r²SCAN+rVV10 gives CaICl (space group C2/m) a first-order pressure coefficient of the electronic gap of -106 meV/GPa, a theoretical volumetric deformation potential of the energy gap of 1.52 eV, a theoretical derivative of the smallest direct gap with respect to ln V of 1.28 eV and a bulk modulus −V(∂P/∂V) of 14.4 GPa. r²SCAN+U gives trigonal Cu2FeCrO4 (space group #164) a m_h (∥ ab) of 1.7 mₑ and a m_h* along c of 5.5 mₑ. As measured, Ba2BiRuO6 (Cmcm) has a volume of 15.85 Å³/atom (293 K, diffraction). r2SCAN meta-GGA predicts that hexagonal Ba2BiRuO6 (space group #194) has an average volume per atom of 16 Å^3/atom. r²SCAN+U+rVV10 gives monoclinic BiCrCl6 (space group #5) an electron effective mass m* of 9.20 mₑ.